Computed values

crystal; space group; system; experiment; functional; remark; mean atomic volume [Å³/atom]
Ag1 La1 O1; P4/nmm, tetragonal; -; -; MS1; -; 21.4
Sc1 Se1 Te1; Cm, monoclinic; -; -; HSE06; -; 24.3
Ca1 O1 S1 Zn1; P6_3mc, hexagonal; -0.75% axial strain in the [11-20] direction; -; SCAN+rVV10; -; 17.0
Al1 Ba1 Ga2 Zn1; I-4m2, tetragonal; -; -; SevenNet-0 (machine-learned potential); -; 22.8
Ge3 Si1 Ta4 Ti4; Amm2, orthorhombic; +1.2% equibiaxial strain in (100); -; r²SCAN; -; 17.2
TaTe2H; R3m; -; -; LDA; -; 19.4
rhombohedral Al4C3; R-3m, rhombohedral; +3% axial strain in the [11-20] direction; unstrained Al4C3 (R-3m): volume 11.42 Å³/atom (diffraction); r²SCAN; -; 11.6
Pd1 Se2; Pa-3, cubic; 16 GPa; Pd1 Se2 (Pbca) at ambient pressure: volume 21.20 Å³/atom (diffraction); SG4; -; 17.1
clausthalite (PbSe); -; -2.4% axial strain in the [111] direction; unstrained PbSe (Fm-3m): volume 28.67 Å³/atom (298 K, diffraction); rSCAN; -; 29.2
Ba1 Hf1 O8 Sb2; C2/m, monoclinic; -; -; r²SCAN; -; 17.1
Mo2 Ta3 V1; P4/mmm, tetragonal; -; -; PBEsol; -; 16.0
Ag1 Br4 Co1 Cu1; I-4, tetragonal; +1.5% axial strain in the [110] direction; -; CHGNet 0.3.0 (machine-learned potential); -; 28.8
K4 S1 Se3; P3m1, trigonal; -; -; HSE06; -; 33.8
Ag1 Al1 Ni2; Fmmm, orthorhombic; -; -; EAM (force field); doubtful: it relaxed to a cell whose proportions differ from the given one's by over 8%; 14.4
Au1 Co1 Pd1 Sn2; P3m1, trigonal; -; -; PET-OMat-S (machine-learned potential); -; 18.7
As1 Ba4 Sb1; Cmcm, orthorhombic; -; -; HSE06; -; 41.2
Co3 Ni1 Rh2 Ti2; Fmmm, orthorhombic; -1.2% axial strain in the [001] direction; -; HISS; -; 11.9
CaBeZn2O4; I-42m; -; -; SevenNet-l3i5 (machine-learned potential); -; 11.3
Sb; P4/mmm, tetragonal; -; Sb (R-3m): volume 30.20 Å³/atom (diffraction); CHGNet 0.3.0 (machine-learned potential); -; 30.2
Al1 Ga3 P2 Sb2; Pm, monoclinic; -; -; HSE06; -; 24.4
SrZrN2; R-3m; -; -; HSE06; -; 14.4
Co1 N1 Zn3; P4/mmm, tetragonal; -; -; r²SCAN; -; 12.4
C1 Hf1 N3 Ta3; Pm-3m, cubic; -; -; LDA; -; 10.6
Ag1 Ga1 Li1 Sc1; I-4m2, tetragonal; -; -; PBEsol; -; 16.1
YHBrI; P63mc; -; -; vdW-DF3-opt1; -; 23.7
Hg1 P1 S2 Se1; C2/m, monoclinic; -; -; rVV10; -; 24.6
N3 Nb1 W1 Zr1; P-3m1, trigonal; -; -; PBEsol; -; 10.7
SiSTe; R-3m; -; -; vdW-DF3-opt2; -; 22.5
Al4 As4 In1 N1; Imm2, orthorhombic; -; -; MACE-MPA-0 (machine-learned potential); -; 21.5
In5 Sn1; Cmmm, orthorhombic; -; -; PBEsol; -; 25.7
Al1 B2; P6/mmm, hexagonal; -; -; HSE06; -; 8.5
Mo1 Se3 Te1 Zr1; P3m1, trigonal; -; -; rVV10; -; 24.6